Calculated properties

At the r²SCAN level, LiSn₂As₃ [Cc, monoclinic] shows an energy of formation of -0.27 eV/atom.
According to r²SCAN, SnNbS₂ [P6₃/mmc, hexagonal] has a volume of 21.1 Å³/atom. Experiment gives SnNbS2 (P63/mmc) a volume of 20.78 Å³/atom (diffraction).
At the r²SCAN+U level, LaFeTeO₆ [P3̄1c, trigonal] shows an energy of formation of -2.20 eV/atom.
At the r²SCAN level, TmRu [Pm-3m] shows a volume of 18.4 Å³/atom.
According to the study of a defect (r²SCAN, against HSE06's band edges), a Ni dopant on a Ge site (Ni_Ge) in barium tetragermanate (BaGe₄O₉) [P321, trigonal] has a defect's formation energy in mid-gap, under the growth that favours it of 1.04 eV.
At the r²SCAN+rVV10 level, HfWO₄ [C2/m, monoclinic] shows a bulk modulus of 178 GPa.
At the HSE level, Ba₄Mn₃O₁₀ [Cmce, orthorhombic] shows an energy of formation of -2.37 eV/atom.
At the r²SCAN level, MgAg₇Zn₄ [P1̄, triclinic] shows a shear modulus of 28 GPa and a Young's modulus of 76 GPa.
According to r²SCAN, Pd₂Te [Pnma, orthorhombic] has a shear modulus of 26 GPa and a Young's modulus of 71 GPa.
At the r²SCAN level, ScPuO₄ [R3̄m, rhombohedral] shows a volume of 11.6 Å³/atom.
At the r²SCAN+U level, Sm₂V₂O₇ [Fd3̄m, cubic] shows an energy of formation of -3.15 eV/atom.
At the r²SCAN+rVV10 level, zinc titanium nitride (ZnTiN₂) [Pna2₁, orthorhombic] shows an energy of formation of -1.11 eV/atom.
At the r²SCAN+rVV10 level, NaPb₂Se₃ (103) [Immm, orthorhombic] shows a surface energy of 0.36 J/m2.
At the r²SCAN level, an interstitial Cl atom (Clᵢ) in lutetium pyrogermanate (Lu₂Ge₂O₇) [C2/m, monoclinic] shows a binding energy of one added Cl atom of -2.15 eV, a volume that one added Cl atom takes up of 5.9 Å³ and a change of the cell's net moment with one Cl atom added of 1 μB.
At the r²SCAN+rVV10 level, the (10-10) surface of wurtzite MgS [P63mc] shows an ionization energy of 6.59 eV.
At the r²SCAN level, CaMg₄Zn₂ [I4/mmm, tetragonal] shows a density of 2.98 g/cm³, an energy above competing phases of 125 meV/atom, a cohesive energy of 1.71 eV/atom and a states at Fermi level of 0.28 per eV per atom.